Calculated properties

In the lab, Ga2O3 (C2/m) shows a volume of 10.44 Å³/atom (273 K, diffraction).
Q: What does LDA give for Ga2O3 [R3m]?
A: The volume is 9.9 Å3/atom.

Q: What does PET-MAD-S 1.6 (machine-learned potential) give for Cd8S5Te3 [P3m1]?
A: The incompressibility is 50 GPa.

Q: What does r2SCAN give for TiIr2Cu [P4/mmm]?
A: The computed VBM–CBM gap is 0.00 eV.

Q: What does PET-OMat-S (machine-learned potential) give for Cd5SSe3Te [Imm2]?
A: The wavenumber of the lowest-lying optical phonon at the Brillouin zone centre (negative if imaginary) is 30.16 cm⁻¹, the average κL at 300 K is 4.279 W m-1 K-1 and the average lattice thermal conductivity of the isotopically pure crystal at 300 K is 4.328 W m-1 K-1.

Q: What does HSEsol give for Cu2Ga2SeS3 [C2]?
A: The incompressibility is 84 GPa.

Task: estimate the EAM (force field) result for Pd5Pt [P4/mmm].
Answer: arithmetic mean of the Voigt and Reuss shear moduli 55.76 GPa, Young's modulus E in the Hill approximation 154.0 GPa, elastic stiffness coefficient c11 309.6 GPa, elastic stiffness coefficient c12 150.6 GPa, elastic stiffness coefficient c13 191.4 GPa and elastic stiffness coefficient c33 255.7 GPa

Q: What does HSE06 give for Ta3Nb5Au2 [Amm2] (at 4 GPa)?
A: The computed VBM–CBM gap is 0.00 eV.

Q: What does HSE06 give for TiCu [Pmmm] (on the lattice of TiIr)?
A: The density of states N(E) averaged over approximately EF ± 0.4 eV is 0.541 states/eV per atom, the electron spin polarization in an energy window around EF is 0.43 % and the largest single-site spin moment (m_max) is 0.940 Bohr magnetons.

Task: estimate the PBEsol result for V3Al [P4/mmm].
Answer: wavenumber of the lowest-lying optical phonon at the Brillouin zone centre (negative if imaginary) 183.1 cm⁻¹

Task: estimate the r2SCAN result for Cs2Na2MgZnO4 [C2].
Answer: low-frequency dielectric constant 10.6

Task: estimate the HSE06 result for Cu2AlBS4 [I-4] (+0.8% equibiaxial strain in (001)).
Answer: wavenumber of the lowest-lying optical phonon at the Brillouin zone centre (negative if imaginary) 83.76 cm⁻¹

Measurements on Al0.6Ga0.4N (alloy, wurtzite, P63mc) find a band gap of 4.72 eV (film, 295 K, optical transmission).
Q: What does HSE06 give for Ga2Al3N5 [R3m]?
A: The computed VBM–CBM gap is 4.00 eV.

Q: What does PBEsol+DMFT give for VTa [P4/nmm]?
A: The long-time d-shell moment in the paramagnet (maximum over sites) is 0.404 Bohr magnetons, the largest instantaneous d-shell magnetic moment is 1.913 Bohr magnetons and the quasiparticle mass renormalisation is 1.258.

Task: estimate the r2SCAN result for VNb5 [Cmmm] (at 7.5 GPa).
Answer: a-axis lattice constant 4.579 angstrom, cell length b 13.52 angstrom, c-axis lattice parameter 3.219 angstrom, density 8.588 g cm⁻³, average nearest-neighbor distance 2.726 angstrom and mean V-site bond distance (CN = 8) 2.754 angstrom

Task: estimate the PBEsol result for Hf2Zr4Ga3O3 [P1].
Answer: density of states N(E) averaged over approximately EF ± 0.4 eV 0.597 states/eV per atom, arithmetic mean of the Voigt and Reuss shear moduli 49.24 GPa, Young's modulus E in the Hill approximation 133.4 GPa, maximum phonon frequency at Γ (simulation cell) 461.2 cm⁻¹, excess enthalpy over a mechanical mixture of R3m Hf2GaO and R3m Zr2GaO -0.811 meV/atom and VRH Poisson's ratio 0.355

Task: estimate the r2SCAN result for Ruddlesden-Popper Sr3Fe2O6 (under +4.5% shear between [001] and [110]) (remark: not the ground state; without LO-TO splitting).
Answer: highest Γ-point phonon frequency 619 cm⁻¹